formula	symmetry	functional	result	measured
BaSnSO6	F-43m	LDA	arithmetic mean of the Voigt and Reuss shear moduli 97.62 GPa; Hill-averaged Young's modulus 241.3 GPa; c11 296.5 GPa; c12 80.07 GPa; c44 91.13 GPa; Poisson's ratio (Voigt–Reuss–Hill average) 0.236	-
Al4Se3S	P3m1	PET-OMAD-S+D3(BJ) (machine-learned potential)	cell volume per atom 22.5 Å³/atom	-
hexagonal TaV2N3	P-6m2	rev-vdW-DF2	cell volume per atom 9.4 Å³/atom	-
stannite Cu2ZnGeS4	I-42m	PBEsol	Debye temperature (elastic) 359.3 K	Debye temperature 340 K (polycrystal, from elastic constants, from ultrasonic pulse-echo speeds of sound)